Compound, Space group, System, measured, Method, Remark, Magnetic moment [μ_B/atom]
Mn4FeNi5, "P4/mmm, no. 123", "(101) surface plane, film thickness 10.7 Å", -, HSE06 hybrid DFT, -, 2.4
Co, "P6/mmm, no. 191", "(0001) surface plane, film thickness 4.0 Å", -, DFT (PBEsol), -, 1.8
TiTaCo4Ni2, "Pmm2, no. 25", -, -, DFT (PBEsol), -, 0.3
RhPt2Ni5, "I4/mmm, no. 139", -, -, r2SCAN meta-GGA, -, 0.7
BaReF6, R-3m, -, -, HSE06 hybrid DFT, -, 0.4
PbFCl-type NdSeF, -, -, -, TM, -, 1.0
MnNi2Cu, "I4/mmm, no. 139", "(100) surface plane, film thickness 3.6 Å", -, HSE06 hybrid DFT, -, 1.5
La3UAs4, "Pm-3m, no. 221", -, -, HISS, "doubtful: the cells may be in different spin or electronic states, so their differences needn't come from the stated change", 0.4
Li3UO4, "I4/mmm, no. 139", "(100) surface plane, film thickness 4.4 Å", -, PBEsol+U, -, 0.1
CrZrTaC3, "Imm2, no. 44", "(010) surface plane, film thickness 8.9 Å", -, r2SCAN meta-GGA, -, 0.4
Ti4CrAlC2, "P-6m2, no. 187", "(11-20) surface plane, film thickness 7.5 Å", -, r2SCAN meta-GGA, "doubtful: the cells may be in different spin or electronic states, so their differences needn't come from the stated change", 0.1
MnFePd4Al8, P2/m, -, -, DFT (PBEsol), -, 0.1
TaCo3, "I4/mmm, no. 139", "(100) surface plane, film thickness 5.4 Å", -, DFT (PBEsol), -, 0.6
MnCu3In4, "I4/mmm, no. 139", -, -, r2SCAN meta-GGA, doubtful, 0.4
Sr2RuCuO6, "R3, no. 146", -, -, PBEsol+SOC, -, 0.1
TiNi3Al4, "I4/mmm, no. 139", "(100) surface plane, film thickness 7.7 Å", -, HSE06 hybrid DFT, -, 0.3
NbCo, "P63/mmc, no. 194", "(10-10) surface plane, film thickness 4.3 Å", -, HSE06 hybrid DFT, -, 1.0
V2Te3, "R-3, no. 148", -, -, HISS, not the ground state, 0.9
NiCo2Pd, "P3m1, no. 156", -, -, HSE06 hybrid DFT, -, 1.2
U2Ir2Sn, "P4/mbm, no. 127", -, -, DFT-LDA, -, 0.3
MnB, Cmcm, -, "saturation moment per atom = 0.77 μB (10 K, vibrating-sample magnetometry)", r2SCAN+rVV10, -, 1.0
Ti2Mn2NiRuAl2, "P-4m2, no. 115", -, -, BEEF-vdW, -, 0.3
PrB4, "P4/mbm, no. 127", "(100) surface plane, film thickness 7.1 Å", -, DFT (PBEsol), -, 0.4
YbVO4, I41/amd, "(100) surface, 10.5 Å film", -, DFT-LDA, -, 0.2
Hf2CrIr, P4/mmm, -, -, DFT-LDA, -, 0.2
Rb2VCl3F, Immm, -, -, AM05, not the ground state, 0.4
Ta4TiVO12, "Cm, no. 8", -, -, DFT (PBEsol), -, 0.2
SrRhZn, -, "(100) film, about 9 Å thick (on the ordered crystal's own axes), with Ru for the outermost Rh", -, r2SCAN meta-GGA, -, 0.2
Y3IrO7, "Cmcm, no. 63", -, -, HISS, -, 0.2
Rb2LiCrBr6, "P-3m1, no. 164", "(10-10) surface plane, film thickness 6.3 Å", -, MS1, -, 0.3
MoRu2, -, "(0001) surface slab, around 13 angstroms thick, outermost ruthenium swapped out for iron", -, WC, -, 0.8
Sm2BiO2, I4/mmm, -, -, BEEF-vdW, -, 2.1